DFT results

palladium(II) selenite (PdSeO3) in P21/m, #11 by GGA-PBE → volume per atom 16.9 Å³/atom; vs experiment: volume 15.14 Å³/atom (193 K, diffraction)